Calculated properties

## ordered Ba<sub>0.5</sub>Sr<sub>0.5</sub>AgAuSnSe<sub>4</sub> in P2
hybrid DFT (HSE06) results
theoretical direct gap E<sub>g</sub>,dir: 1.228 eV

## BaCdZn2 in R3m
PET-MAD-S 1.6 (machine-learned potential) results
G<sub>VRH</sub>: 17.36 GPa
polycrystalline Young's modulus (Hill): 45.29 GPa
elastic constant C<sub>11</sub>: 74.10 GPa
elastic constant C<sub>12</sub>: 26.60 GPa
elastic constant C<sub>13</sub>: 21.34 GPa
elastic constant C<sub>33</sub>: 62.43 GPa

## B1 Hf1 Zr1 in C2/m
DFT (PBEsol) results
volume: 16.2 Å³/atom

## In2 O3 in Cmc2<sub>1</sub>, -3% biaxial strain in the (001) plane
hybrid DFT (HSE06) results
volume: 18.7 Å³/atom
experiment: unstrained In2 O3 (R-3c): volume = 12.61 Å³/atom (diffraction)

## O3 Sb2 in C2/m
r2SCAN+D3(BJ) results
theoretical E<sub>gap</sub>: 1.51 eV
experiment: O3 Sb2 (phase not stated): band gap = 4.2 eV

## As2 Fe1 V1 in Pmc2<sub>1</sub>
DFT (r2SCAN) results
electronic DOS in a window of about ±0.2 eV centered on the Fermi energy: 0.384 states/eV per atom
spin polarization near the Fermi level: 27.89 %
G<sub>VRH</sub>: 85.46 GPa
polycrystalline Young's modulus (Hill): 207.6 GPa
largest local magnetic moment (spin contribution): 1.948 μ_B
Poisson's ratio ν<sub>H</sub> in the Hill approximation: 0.214

## Ga4 La3 Sn2 in C2/m
WC results
electronic DOS in a window of about ±0.2 eV centered on the Fermi energy: 0.358 states/eV per atom

## Al2 Ir1 Mn2 Pt1 Zn2 in P-4m2
HSEsol results
volume: 14.1 Å³/atom

## Ni6 Si1 Ti1 in P4/mmm
DFT (PBEsol) results
min. optical phonon freq. at Γ (imag. as negative): 153.8 1/cm

## H2 K1 O3 P1 S1 in Cm
GW (G0W0@PBE) results
theoretical direct gap E<sub>g</sub>,dir: 7.449 eV

## C1 Fe2 La1 Zn2 in P4/mmm, on the lattice of LaRu2Zn2C
DFT (PBEsol) results
electronic DOS in a window of about ±0.2 eV centered on the Fermi energy: 0.942 states/eV per atom
spin polarization near the Fermi level: -52.07 %
G<sub>VRH</sub>: 44.86 GPa
polycrystalline Young's modulus (Hill): 113.7 GPa
elastic constant C<sub>11</sub>: 126.1 GPa
elastic constant C<sub>12</sub>: 46.78 GPa

## Ga1 In2 N3 in Amm2
PET-MAD-S 1.6 (machine-learned potential) results
enthalpy of formation: -0.08 eV/atom